HSE06 run on Cs2H2S (I4/mmm) finished: calculated minimum vertical band gap = 3.727 eV
HSE06 run on CsSe2Y (R3m, no. 160) finished: calculated minimum vertical band gap = 3.305 eV
HSE06 run on Rb3AuC4N4 (R3c) (remark: doubtful: the cell isn't fully relaxed) finished: calculated minimum vertical band gap = 5.701 eV, Hill shear modulus = 4.59 GPa, VRH-averaged elastic modulus E = 12.39 GPa, C11 = 18.44 GPa, C12 = 8.90 GPa, C13 = 11.82 GPa
HSE06 run on AlGa3P2Sb2 (R3m, no. 160) finished: calculated minimum vertical band gap = 0.297 eV
HISS run on CF2Sc2 (R-3m, no. 166), +0.75% biaxial strain in the (0001) plane finished: calculated minimum vertical band gap = 2.864 eV
GW (G0W0@HSE06) run on CaCu2Se4Si (I-42m, no. 121) (remark: doubtful: the k-mesh, or the interpolation on it, may be too coarse) finished: calculated minimum vertical band gap = 2.510 eV
ωB97X run on Nb2O6Pb (C2/m, no. 12), +3% biaxial strain in the (001) plane finished: calculated minimum vertical band gap = 8.947 eV
DD-PBE0 run on Al2InGa2As5 (Cm), +2.4% biaxial strain in the (010) plane finished: calculated minimum vertical band gap = 0.770 eV
evGW@r²SCAN run on NaLi2LaP2 (P-3m1) finished: calculated minimum vertical band gap = 2.156 eV
HSE06 run on Ba2CuO2F (R-3m), +2% biaxial strain in the (0001) plane finished: calculated minimum vertical band gap = 3.731 eV
optB86b-vdW run on K2PdH2 (I4/mmm) finished: calculated minimum vertical band gap = 1.236 eV
CAM-B3LYP run on BeO (P42/mnm), -1% biaxial strain in the (110) plane finished: calculated minimum vertical band gap = 12.79 eV; vs measured: unstrained BeO (wurtzite, P63mc): band gap = 10.6 eV